First-principles data

crystal, symmetry, system, functional, remark, result, lab value
demicheleite-(Br) (BiSBr), Pnma, +3.6% biaxial strain in the (010) plane, GLLB-SC, -, calculated Eg^dir 3.659 eV, "BiSBr (Pnma): smallest direct gap = 2.03 eV (film, photothermal deflection spectroscopy)"
orthorhombic Se5Sn4Te3Zn4, Cmm2, -, PET-OMat-S (machine-learned potential), doubtful: it includes the strain energy of another functional's geometry, ΔHf -0.38 eV atom⁻¹, -
rhombohedral Al2Ga2N7Y3, R3m, -, r²SCAN, -, direction-averaged hole mass mh (harmonic mean) 0.496 m_e, -
orthorhombic Pt3Sb2Sn, Cmcm, -, HSE06, -, ΔHf -0.60 eV atom⁻¹, -
orthorhombic Pb4Pd, Ccce, -, MACE-MPA-0 (machine-learned potential), -, mean atomic volume 28.6 Å^3/atom, -
tetragonal Gd2InNi2, P4/mbm, -, HSEsol, -, calculated E_gap 0.00 eV, -
orthorhombic Br5C2Cl6SeTa, Cmc21, -, DSH, "doubtful: the k-mesh, or the interpolation on it, may be too coarse", calculated Eg^dir 4.843 eV, -
tetragonal FePt3, I4/mmm, -, LDA, -, mean atomic volume 14.0 Å^3/atom, FePt3 (Pm-3m): volume = 14.42 Å³/atom (diffraction)